Computed values

Ru2NiPtSi2 (P4/mmm, no. 123) by optB86b-vdW => density of states within about 0.2 eV of the Fermi level 0.843 states/eV per atom, shear modulus (Hill average) 93.30 GPa, Young's modulus (Hill average) 246.6 GPa, elastic constant C11 333.9 GPa, elastic constant C12 168.0 GPa, elastic constant C13 176.7 GPa
SnGe (F-43m, no. 216) by GFN1-xTB (tight binding) => shear modulus (Hill average) 22.94 GPa, Young's modulus (Hill average) 61.58 GPa, elastic constant C11 86.49 GPa, elastic constant C12 54.33 GPa, elastic constant C44 29.10 GPa, Poisson's ratio (Hill average) 0.342
Ca2TaO4 (I4/mmm) by MACE-MPA-0 (machine-learned potential) => volume 14 Å³/atom
Mg2ZnAl (P63/mmc, no. 194) by SevenNet-l3i5 (machine-learned potential) => lowest optical phonon at the zone centre (negative if imaginary) 21.21 cm⁻¹
niggliite (PtSn) by PET-OMat-S (machine-learned potential) => volume 21 Å³/atom [lab value: volume 19.81 Å³/atom (diffraction)]
InGa5Te3Se3 (Cm), -0.5% biaxial strain in the (001) plane by M06-SX => calculated smallest direct gap 1.764 eV
NpPd2Si2 (I4/mmm, no. 139) by LDA => volume 16 Å³/atom
ZrPd6Bi (P4/mmm, no. 123) by WC (remark: doubtful: it includes the strain energy of another functional's geometry) => formation energy -0.5 eV/atom
Mg2La3In (Cmmm, no. 65) by MACE-MPA-0 (machine-learned potential) => lowest optical phonon at the zone centre (negative if imaginary) 28.95 cm⁻¹
Y3IrCuNiAl3 (P-62c, no. 190) by r2SCAN => density of states within about 0.4 eV of the Fermi level 0.755 states/eV per atom, energy relative to the P-6 order 3.265 meV/atom
LiCa2AgP2 (P-6m2) by LC-ωPBE => volume 20 Å³/atom
Hg4S2SeTe (P-4m2, no. 115) by r2SCAN => volume 29 Å³/atom
open-framework Si (Si24) (Cmcm, no. 63) by N12 => calculated band gap 0.5 eV [lab value: band gap 1.3 eV (Si24, orthorhombic, direct, approximate value)]
Ta2Ir5Rh (Amm2) by HSE06 => density of states within about 0.2 eV of the Fermi level 0.245 states/eV per atom
W2CrMn3 (R-3m, no. 166) by PET-OMat-S (machine-learned potential) => shear modulus (Hill average) 81.89 GPa, Young's modulus (Hill average) 221.2 GPa, elastic constant C11 358.6 GPa, elastic constant C12 195.5 GPa, elastic constant C13 182.4 GPa, elastic constant C33 385.7 GPa
Ga2ScB3N6 (P-62m, no. 189) by HSE06+D3 (remark: doubtful) => hole mass (harmonic mean over directions) 1.012 m_e